When InScMgS4 (Imma, orthorhombic) is calculated with GGA-PBEsol, the lowest optical phonon frequency at Γ (imaginary shown as negative) is 69.65 cm-1.
We ran r²SCAN on Zn2SnBe2Te5 (Imm2, orthorhombic) and found that its ρ is 5.320 g/cm³, its nearest-neighbor distance averaged over all atoms is 2.564 angstrom, its lattice constant a is 4.191 angstrom, its unit cell dimension b is 23.45 angstrom, its cell parameter along the c axis is 5.750 angstrom and its average of the 4 shortest interatomic distances from the Be site is 2.465 angstrom.
We ran vdW-DF3-opt1 on PdTa (P4/nmm, tetragonal) and found that its lowest optical phonon frequency at Γ (imaginary shown as negative) is 130.0 cm-1.
When Cu2MgSiSeTe3 (Cm, monoclinic) (ε_biax = +2.25% in the (001) plane) is calculated with PET-MAD-S 1.6 (machine-learned potential), the volume is 26.6 Å3/atom.
When RbLuO2 (R-3m, rhombohedral) is calculated with GGA-PBEsol (remark: doubtful: the cell is unstable against strain in DFT), the C11 is 162.6 GPa, the C12 is 40.66 GPa, the C13 is 20.11 GPa, the C33 is 248.6 GPa and the C44 is -29.06 GPa.
When ZnLiN (R3m, rhombohedral) is calculated with HSE06, the theoretical energy band gap is 0.00 eV. Experiment gives ZnLiN (F-43m) a band gap of 1.91 eV (at an unstated temperature).
When CoGe2 (Fm-3m, cubic) is calculated with LAK (remark: doubtful), the density of states within about 0.4 eV of the Fermi energy is 0.453 states/eV per atom.
We ran GGA-PBEsol on AlNi3Ti2 (P4/mmm, tetragonal) and found that its density of states within about 0.2 eV of the Fermi energy is 1.068 states/eV per atom, its C11 is 167.8 GPa, its C12 is 173.6 GPa, its C13 is 163.8 GPa, its C33 is 215.8 GPa and its C44 is 74.39 GPa.
We ran LDA on AgAuBr6 (R-3, rhombohedral) and found that its volume is 25.5 Å3/atom.
We ran GGA-PBEsol on Al4GaInN2As4 (Cm, monoclinic) (remark: doubtful: it relaxed to a cell whose proportions differ from the given one's by over 8%) and found that its heat of formation is -0.28 eV/atom.
When WC-type MoP (ε_biax = +1.5% in the (11-20) plane) is calculated with HSE03, the volume is 14.4 Å3/atom. Experimentally, unstrained MoP (P-6m2) has a volume of 14.35 Å³/atom (diffraction).
We ran PET-MAD-S 1.6 (machine-learned potential) on WSi (P4/nmm, tetragonal) and found that its volume is 13.9 Å3/atom.
We ran GGA-PBEsol on SnCdMgS3 (P3m1, trigonal) (under biaxial strain of +1% in the (11-20) plane, other dimensions fixed) and found that its strain-induced change in total energy is 2.108 meV per atom and its average in-plane stress (σxx + σyy)/2 (tensile > 0) is 1.620 GPa.
We ran r²SCAN on TiKF2BrCl (I4/mmm, tetragonal) and found that its total magnetic moment per atom is 0.17 μB/atom.
When BiLuO3 (R-3, rhombohedral) is calculated with r²SCAN, the theoretical direct band gap is 2.999 eV.
We ran LDA on Al5PSb4 (R3m, rhombohedral) (remark: doubtful: it includes the strain energy of another functional's geometry) and found that its heat of formation is -0.18 eV/atom.
When Ga3In5Sb8 (R3m, rhombohedral) is calculated with r²SCAN (remark: without LO-TO splitting), the highest-frequency Γ mode without LO–TO splitting is 210 cm-1.
We ran HSE06 on V3TiO6 (R3, rhombohedral) and found that its volume is 10.2 Å3/atom.
When NaClF2 (P63/mmc, hexagonal) is calculated with GW (G₀W₀@PBE), the theoretical energy band gap is 6.77 eV.
We ran PBEsol+U on Al2ZnSe4 (P-42m, tetragonal) (+1.5% axial strain in the [110] direction) and found that its volume is 23.6 Å3/atom. As measured, unstrained Al2ZnSe4 (I-4) has a volume of 23.58 Å³/atom (diffraction).
We ran MACE-MPA-0 (machine-learned potential) on RhKO2 (R3m, rhombohedral) (remark: without LO-TO splitting) and found that its highest-frequency Γ mode without LO–TO splitting is 434 cm-1.
When LaScPt2 (Amm2) is calculated with PET-MAD-S 1.6 (machine-learned potential), the shear modulus (VRH average) is 26.27 GPa, the polycrystalline Young's modulus (Hill) is 72.23 GPa, the isotropic Poisson ratio (VRH) is 0.375, the longitudinal wave speed cL in a polycrystal is 3.470 km s⁻¹, the transverse acoustic velocity vT in polycrystalline form is 1.554 km s⁻¹ and the Debye temperature from elastic wave velocities is 186.5 K.
When Hf2SiGe (Pmn21, orthorhombic) is calculated with HSE06, the volume is 17.6 Å3/atom.
When Rb3KSeSO6 (P3m1, trigonal) is calculated with GGA-PBEsol, the heat of formation is -1.65 eV/atom.
We ran GGA-PBEsol on Zn2CdBeS4 (Cm, monoclinic) and found that its average electron effective mass is 0.20 m_0.
When Fr2PBr5 (I4mm) is calculated with r²SCAN+D3(BJ)-ATM, the heat of formation is -1.36 eV/atom.
We ran HSE06 on BaTeBr (Immm, orthorhombic) and found that its volume is 40.0 Å3/atom.
When Be2Cd2SSe3 (P3m1, trigonal) is calculated with SevenNet-0 (machine-learned potential), the shear modulus (VRH average) is 19.07 GPa, the polycrystalline Young's modulus (Hill) is 51.64 GPa, the C11 is 83.47 GPa, the C12 is 44.09 GPa, the C13 is 40.74 GPa and the C33 is 116.8 GPa.
When GaAl3GeO8 (Cm, monoclinic) is calculated with GGA-PBEsol, the heat of formation is -2.54 eV/atom.
When NbLuO4 (C2/m, monoclinic) is calculated with r²SCAN (remark: doubtful), the average lattice thermal conductivity at 300 K is 6.221 W/(m·K) and the average κL at 300 K (isotopically pure) is 6.224 W/(m·K).
When L12 Rh3Ti (+1.5% axial strain in the [111] direction) is calculated with PET-MAD-S 1.6 (machine-learned potential), the lowest optical phonon frequency at Γ (imaginary shown as negative) is 160.4 cm-1.
When CdLiSb (P63mc, hexagonal) is calculated with PET-OMat-S+D3(BJ) (machine-learned potential) (remark: without LO-TO splitting), the highest-frequency Γ mode without LO–TO splitting is 209 cm-1.